Formula & Symmetry & Case & Functional & Remark & Calculated smallest direct gap [eV] & experimental value \\
\hline
Mo$_2$SSe$_3$ & - & two-dimensional structure & GFN1-xTB (tight binding) & - & 1.342 & - \\
wurtzite CdSe & P63mc & - & DFT (PBE) & - & 0.519 & band gap 1.75 eV (wurtzite, 298 K) \\
ZnGaPS & R3m & -1% biaxial strain in the (0001) plane & HSE06@PBE & - & 2.789 & - \\
C$_2$IY$_3$ & P$\bar{3}$m1 & - & HSE06@PBE & doubtful: the step to a band edge, which was taken from another method's bands, may not hold here & 1.101 & - \\
Hf$_2$SSe$_5$Zr & P3m1 & ε$_{biax}$ = +1.6% in the (0001) plane & HSE06 hybrid DFT & - & 1.607 & - \\
OS$_3$Zn$_4$ & P3m1 & (0001) in-plane biaxial strain of +2%, no out-of-plane cell relaxation & HSE06 hybrid DFT & - & 2.111 & - \\
CdSSeZn & P3m1 & uniaxial ε_[0001] = -2.4%, ε$_⊥$ = 0 & r2SCAN meta-GGA & - & 1.261 & Cd0.5Zn0.5S0.5Se0.5 (wurtzite, P63mc): band gap 2.43 eV (film, 300 K, optical transmission) \\
Ge$_2$O$_6$SnTi & P4/mmm & - & HSE06 hybrid DFT & - & 3.140 & - \\
Mo$_3$Te$_8$W & Imm2 & ε$_{biax}$ = -1.6% in the (010) plane & rVV10 & - & 0.840 & - \\
BN$_3$Sc$_2$ & P$\bar{3}$m1 & - & DFT (PBE) & doubtful: the gap is so narrow that the bands may be crossed or inverted & 1.603 & - \\
Cl$_3$I$_3$PbTi & - & two-dimensional structure, +1.6% in-plane biaxial strain & DFT (PBEsol) & - & 1.390 & - \\
Au2BiS3 & P21/c & - & mBJ & - & 0.931 & - \\
SnSe & - & sheet & HSE06 hybrid DFT & - & 1.160 & - \\
Se$_{10}$Ta$_3$V & Amm2 & P = 1.5 GPa & SCAN & - & 0.333 & - \\
AlInN$_2$ & P$\bar{4}$m2 & - & GW (G0W0 from PBE) & - & 1.821 & Al0.5In0.5N (alloy, wurtzite, P63mc): optical gap 2.56 eV (film, sputtered on sapphire, degenerate n-type 10^20-10^21 cm-3, Burstein-Moss shifted) \\
MgO$_8$Sb$_2$Si & Amm2 & - & TPSS & - & 1.402 & - \\
wurtzite ZnO & P63mc & -2% uniaxial strain along [1-100] & DFT-LDA & - & 0.764 & unstrained ZnO (P63mc): band gap 3.2 eV (bulk) \\
Hf$_3$O$_8$Zr & P$\bar{4}$m2 & ε$_{biax}$ = +1.5% in the (100) plane & PBE0@PBE & - & 7.089 & - \\
tetragonal barium peroxide & I4/mmm & ε$_{biax}$ = +2% in the (110) plane & GW (G0W0 from PBE) & - & 4.049 & - \\
AlGa$_2$InO$_6$ & Cm & - & r2SCAN meta-GGA & - & 3.109 & - \\
rubidium tantalate & Amm2 & constrained to the KTaO$_3$ lattice & DFT-LDA & - & 2.511 & - \\
cubic lead titanate & - & optimized from Pm-3m input geometry & HSEsol & - & 2.665 & - \\
Nb$_2$Pd$_3$Se$_8$ & Pbam & ε$_{biax}$ = +1% in the (001) plane & rev-vdW-DF2 & - & 0.682 & - \\
Ti3N2O3 & Cmc21 & +0.8% biaxial strain in the (001) plane & DFT (PBE) & - & 1.871 & - \\